Computed values

We ran LDA on a two-dimensional structure of In<sub>3</sub>GaS<sub>4</sub> (remark: doubtful) and found that its electron affinity is 4.7 eV.

We ran GGA-PBE on MnVAs2 in P-3m1 (on the lattice of MnVSb2) and found that its density of states within about 0.2 eV of the Fermi level is 0.956 states/eV per atom, its mean Fermi velocity is 2.452 10⁵ m/s, its spin polarisation near the Fermi level is 51.86 % and its largest spin moment on one atom is 3.561 μB.

We ran GGA-PBE on ZrTa<sub>3</sub>Si<sub>8</sub> in Amm2, orthorhombic and found that its volume is 16 Å³/atom.

We ran PET-MAD-S 1.6 (machine-learned potential) on SrAl<sub>2</sub>Ge<sub>2</sub> in P-3m1, trigonal and found that its volume is 23 Å³/atom.

We ran r2SCAN+D3(BJ) on Se in Pbam, orthorhombic (remark: doubtful) and found that its density of states within about 0.2 eV of the Fermi level is 0.495 states/eV per atom, its mean Fermi velocity is 8.535 10⁵ m/s and its energy relative to the C2/m structure is -11.72 meV/atom.

When LaC<sub>2</sub> in I4/mmm, tetragonal (keeping the YC<sub>2</sub> lattice) is calculated with r²SCAN, the lowest optical phonon at the zone centre (negative if imaginary) is 370.6 cm⁻¹.

When SiO<sub>2</sub> in P6<sub>2</sub>22, hexagonal (-2% biaxial strain parallel to (0001)) is calculated with Tersoff (force field), the volume is 14 Å³/atom. Measurements on unstrained SiO2 (P6222) find a volume of 13.23 Å³/atom (diffraction).

When W2SSe3 in P3m1 (+0.5% uniaxial strain along [1-100]) is calculated with SevenNet-l3i5+D3(BJ) (machine-learned potential), the energy relative to the unstrained cell is 0.182 meV/atom and the uniaxial stress, positive in tension is 0.632 GPa.

When Cd<sub>2</sub>Zn<sub>5</sub>S<sub>6</sub>Se in R3m, rhombohedral is calculated with SevenNet-l3i5 (machine-learned potential), the formation energy is -0.7 eV/atom.

When Sc<sub>2</sub>BN<sub>3</sub> in C2/m, monoclinic is calculated with GGA-PBE, the mean distance from the B site to its 6 nearest neighbours is 2.086 Å.

When TiWO<sub>5</sub> in I4mm, tetragonal is calculated with GGA-PBEsol, the volume is 17 Å³/atom.

When VPtS<sub>4</sub> in P2/m, monoclinic is calculated with GGA-PBE, the magnetic moment is 0.2 μB/atom.

When RuCuBC in Amm2, orthorhombic is calculated with r²SCAN, the calculated band gap is 0.0 eV.

When Ni4SiGe3 in Pmn21 (+1.5% uniaxial strain along [001]) is calculated with GGA-PBEsol, the volume is 13 Å³/atom.

When CaSO<sub>4</sub> in F-43m, cubic (uniaxial ε_[001] = +1%, ε<sub>⊥</sub> = 0) is calculated with HSE06@PBE, the calculated smallest direct gap is 6.659 eV.

When a sheet of HfVSe4 is calculated with LDA, the density of states within about 0.2 eV of the Fermi level is 0.554 states/eV per atom, the spin polarisation near the Fermi level is 52.78 % and the largest spin moment on one atom is 0.889 μB.

We ran GGA-PBEsol on SiSn in Pm-3m and found that its density of states within about 0.2 eV of the Fermi level is 0.522 states/eV per atom, its mean Fermi velocity is 14.76 10⁵ m/s and its energy relative to the R-3m structure is 146.3 meV/atom.

We ran HSE06 on Pb2SSe in R-3m and found that its calculated band gap is 0.7 eV. When PbS0.5Se0.5 (alloy, Fm-3m) is measured, the band gap is 0.33 eV (300 K).

We ran PET-OMAD-S (machine-learned potential) on Al<sub>4</sub>SbAs<sub>3</sub> in P-43m, cubic and found that its shear modulus (Hill average) is 34.18 GPa, its Young's modulus (Hill average) is 86.66 GPa, its elastic constant C11 is 92.69 GPa, its elastic constant C12 is 46.88 GPa, its elastic constant C44 is 44.70 GPa and its Poisson's ratio (Hill average) is 0.268.

We ran r²SCAN on eta′-Cu<sub>6</sub>Sn<sub>5</sub> (+3% biaxial strain parallel to (001)) and found that its longest distance from Cu to its first shell of neighbours is 2.916 Å and its strain normal to the (001) plane is -2.347 %.

When AgPbAs in P42/mmc (at 6 GPa) is calculated with GGA-PBEsol, the density of states within about 0.2 eV of the Fermi level is 0.259 states/eV per atom.

When Sc<sub>2</sub>MgO<sub>4</sub> in R3m, rhombohedral (at p = 5 GPa) is calculated with SevenNet-l3i5 (machine-learned potential), the volume is 12 Å³/atom.

We ran PET-MAD-S 1.6 (machine-learned potential) on δ-WN in P-6m2, hexagonal (+1.2% uniaxial deformation along [1-100]) (remark: without LO-TO splitting) and found that its highest zone-center phonon is 446 cm-1.

We ran PET-OMAD-S (machine-learned potential) on AgIn<sub>2</sub>Sn<sub>2</sub> in I4/mmm, tetragonal and found that its lowest optical phonon at the zone centre (negative if imaginary) is 28.57 cm⁻¹.